First-principles data

## rhombohedral BGe2Ta [R3m, #160]
PBE results
ΔH_f: 0.57 eV per atom

## tetragonal Cu2Si4VY [P4mm, #99]
PET-MAD-S 1.6 (machine-learned potential) results
lowest zone-center optical phonon frequency (negative if imaginary): 133.6 cm^-1

## HfS2, sheet
PBE results
lowest zone-center optical phonon frequency (negative if imaginary): 148.1 cm^-1

## trigonal C5HfSi4 [P3m1, #156]
r²SCAN results
electron band mass: 0.50 m_e

## Hf3ZrO8 [Pmm2], +1.6% biaxial strain in the (100) plane, other dimensions held
PBEsol results
calculated E_g^dir: 4.415 eV

## chalcopyrite ZnGeAs2 [I-42d], +1.5% uniaxial strain along [001], other dimensions held
LDA results
remark: doubtful: the gap is so narrow that the bands may be crossed or inverted
calculated E_g^dir: 0.057 eV
experiment: unstrained ZnGeAs2 (I-42d): band gap = 1.15 eV

## MnP-type NiSi [Pnma], -0.5% uniaxial strain along [010]
GFN1-xTB (tight binding) results
remark: doubtful: it relaxed to a cell whose proportions differ from the given one's by over 8%
average volume per atom: 13.9 Å^3/atom
experiment: unstrained NiSi (Pnma): volume = 12.10 Å³/atom (diffraction)

## cubic FNa [F-43m, #216]
optB88-vdW results
calculated E_g: 5.42 eV
experiment: FNa (Fm-3m): band gap = 11.5 eV (approximate value)

## tetragonal Al6MoTi [P4/mmm, #123], -3.6% biaxial strain in (001), no Poisson relaxation
EAM (force field) results
remark: doubtful: it relaxed to a cell whose proportions differ from the given one's by over 8%
ΔE vs. the undeformed cell: 22.90 meV per atom
average in-plane stress (tensile positive): -7.606 GPa

## trigonal ReS5Se3Ti3 [P3m1, #156]
PBE+D3(BJ) results
ρ_calc: 5.275 g/cc
nearest-neighbor distance averaged over all atoms: 2.455 Å
a-axis lattice constant: 3.329 Å
lattice constant c: 23.85 Å
⟨d⟩ from the Ti site to its 6 NNs: 2.483 Å

## monoclinic Cs6S6SnZn [Cm, #8]
PET-MAD-S 1.6 (machine-learned potential) results
bulk modulus K: 17 GPa

## infinite-layer CaCuO2, -4.5% biaxial strain in (100), no Poisson relaxation
PBEsol results
nearest-neighbor distance averaged over all atoms: 1.983 Å
min. Ca–1NN distance: 2.367 Å
longest Ca bond length in the first coordination shell: 2.434 Å